First-principles data

When RaMo3O10 (P2_1/c) is calculated with r2SCANh, the magnetic moment per atom is 0.0 μB/atom.
We ran Eliashberg theory (on r2SCAN's linear response, with PBEsol's spin-orbit correction) on Sc4Te4Se (I4/m) (spin-orbit: if heavy) and found that its isotropic Eliashberg Tc is 0.2 K, its anisotropic Eliashberg Tc with the r2SCAN functional (incl. SOC correction, if any) is 0.3 K, its electron-phonon coupling constant λ is 0.38, its logarithmic moment ω_log of the Eliashberg spectral function at the r2SCAN level, after any spin-orbit correction is 15.2 meV, its r2SCAN electronic specific heat coefficient γ, including any spin-orbit correction is 17.48 mJ/(mol K²) and its clean-limit London penetration depth (r2SCAN, with any spin-orbit correction) is 73 nm.
When the HfCoGa (11-21) surface (P-62m) is calculated with DFT-r2SCAN, the surface energy σ is 2.0 J/m².
We ran DFT-r2SCAN on K2Zn6O7 (Pnnm) (no spin) and found that its mass density is 4.94 g/cc and its cohesive energy is 3.61 eV per atom.
Experiment gives ZnGa2O4 (Fd-3m) a thermal conductivity of 22.1 W/(m K) (spinel, single crystal, 298 K). When spinel zinc gallate (Fd-3m) is calculated with Boltzmann equation in r2SCAN, the coherence fraction κC/(κP + κC) at room temperature from r2SCAN BTE calculations is 3.30 %, the κL,max/κL,min at room temperature (r2SCAN, BTE) is 1.00, the κ_lat along the lowest-conductivity axis (T = 300 K, BTE, r²SCAN) is 23.68 W/(m K), the average frequency-normalised phonon linewidth at room temperature (Boltzmann transport, r2SCAN) is 1.54 % and the average lattice thermal conductivity at room temperature (r2SCAN) is 23.68 W/(m K).
We ran DFT-r2SCAN on TiV3Zn2C2 (P3m1) and found that its elastic shear modulus is 104 GPa and its elastic modulus is 256 GPa.
When La3Pd5 (P-62m) (no spin) is calculated with DFT-r2SCAN, the mass density is 8.75 g/cc, the cohesive energy is 4.91 eV per atom and the density of states at the Fermi energy is 0.394 per eV per atom.
We ran Boltzmann equation in r2SCAN+rVV10 on ErTeI (Pmmn) and found that its coherence fraction κC/(κP + κC) at room temperature from r2SCAN BTE calculations is 1.70 %, its κL,max/κL,min at room temperature (r2SCAN, BTE) is 7.72, its κ_lat along the lowest-conductivity axis (T = 300 K, BTE, r²SCAN) is 0.57 W/(m K), its average frequency-normalised phonon linewidth at room temperature (Boltzmann transport, r2SCAN) is 1.55 % and its average κ_lat (r2SCAN+vdW, 300 K) is 3.02 W/(m K).
When Ba3(BO3)As (P63/mmc) is calculated with DD-r2SCANH with spin-orbit coupling, the computed bandgap energy is 2.9 eV.
When zinc sulfide (ZnS) (R3m) is calculated with r2SCAN with the gap of HSE06, with independent particles, the extinction coefficient k of the film at 532 nm is 0.00 and the film refractive index at 532 nm is 2.39.
We ran DFT-r2SCAN on Mg8Ga (I4/mmm) and found that its mass density is 2.26 g/cc, its ΔE vs. competing phases is 35 meV per atom, its cohesive energy is 1.86 eV per atom and its density of states at the Fermi energy is 0.35 per eV per atom.
When Ti2CSb (P6_3/mmc) is calculated with Eliashberg theory (on r2SCAN's linear response, with PBEsol's spin-orbit correction), the λ⟨ω²⟩ (r2SCAN, with any SOC correction) is 560 meV² and the ω_log is 20.2 meV.
We ran DFT-r2SCAN on pyrite-type rhodium dioxide and found that its bulk modulus is 286 GPa.
When Mg2InSn3 (Cmmm) is calculated with r2SCAN, from the Fermi surface, the average plasma frequency is 7.32 eV.
Experimentally, ZnTe (P63mc) has a volume of 27.59 Å³/atom (diffraction). We ran HSEsol on wurtzite zinc telluride and found that its volume is 28 Å3/atom.
When CdBeSe2 (I-42d) (temperature: 300) is calculated with Boltzmann equation in r2SCAN+rVV10, the average κ_lat (r2SCAN+vdW, 300 K) is 7.4 W/(m K), the κ_lat along the lowest-conductivity axis (T = 300 K, BTE, r²SCAN) is 6.39 W/(m K), the κL,max/κL,min at room temperature (r2SCAN, BTE) is 1.24, the average frequency-normalised phonon linewidth at room temperature (Boltzmann transport, r2SCAN) is 0.88 % and the coherence fraction κC/(κP + κC) at room temperature from r2SCAN BTE calculations is 1.55 %.